La2FeAlO6 (C2/m) (+1% biaxial strain in the (001) plane) was studied in DFT (r2SCAN), where its total magnetic moment per atom equals 0.50 μB per atom.

NaLiWO4 (I-4) was studied in DFT (PBEsol), where its electron effective mass m* equals 0.86 m₀.

RuCo4 (I4/m) was studied in DFT (PBEsol), where its volumetric mass density equals 10.42 g cm⁻³, its mean nearest-neighbour distance equals 2.455 angstrom, its a-axis length equals 5.544 angstrom, its c-axis lattice parameter equals 3.492 angstrom and its average nearest-neighbor distance at the 12-coordinate Ru site equals 2.481 angstrom.

Within MACE-MPA-0 (machine-learned potential), Pt4Cu3Al (I4/mmm) (+2% biaxial strain in the (001) plane) is found to have an E_strained − E_unstrained of 4.034 meV per atom and a mean in-plane stress (negative in compression) of 2.107 GPa.

Within DFT (r2SCAN), tetragonal U3Si (+0.8% biaxial strain in the (100) plane) is found to have an electronic DOS in a window of about ±0.2 eV centered on the Fermi energy of 1.877 states/eV per atom, an E_strained − E_unstrained of 2.320 meV per atom and a mean in-plane stress (negative in compression) of 2.377 GPa.

Al2SeS (P21/m) was studied in r2SCAN+D3(BJ) (remark: doubtful), where its νH equals 0.250.

Within DFT (r2SCAN), Zn2GaPN4 (I-4) is found to have an electron effective mass m* of 0.30 m₀.

Within G0W0+BSE, okayamalite (Ca2B2SiO7) (-1% uniaxial strain along [100]) is found to have a refractive index n at 589 nm with electron-hole interaction of 1.760.

Rh3Co (Pm-3m) (+1.5% uniaxial strain along [110]) was studied in DFT (r2SCAN) (remark: doubtful), where its V/N equals 13.4 Å³ per atom.

Within PET-OMAD-S (machine-learned potential), SnCd5SeTe5 (Cm) (remark: without LO-TO splitting) is found to have an ω_max(Γ) of 137 1/cm.

Within TM, Hf2TiRu (P4/mmm) is found to have an E_f of -0.34 eV/atom.

Within hybrid DFT (HSE06), Au5Sn (P2/m) (remark: doubtful) is found to have a V/N of 18.4 Å³ per atom. Measurements on Au5Sn (R32) find a volume of 17.88 Å³/atom (diffraction).